Calculated properties

EAM (force field) run on Mo2Co2Al [Immm] (remark: doubtful: the cell is unstable against strain in DFT) finished: Voigt–Reuss–Hill shear modulus = 58.96 GPa, Hill-averaged Young's modulus = 160.4 GPa, Poisson's ratio (Voigt–Reuss–Hill average) = 0.360, aggregate compressional wave velocity VP = 5.899 km s⁻¹, shear sound speed (polycrystalline) = 2.757 km s⁻¹, Debye temperature from elastic wave velocities = 379.7 K
HSE06 run on In3Ga3P2As4 [P3m1] finished: volume = 25.0 Å^3/atom
PBEsol run on manganese monoboride (MnB) [I4_1/amd] finished: B0 = 266 GPa
GFN1-xTB (tight binding) run on NbSe2 [P63mc], +1% uniaxial strain along [11-20] finished: volume = 17.7 Å^3/atom [measured: unstrained NbSe2 (P-6m2): volume = 21.56 Å³/atom (diffraction)]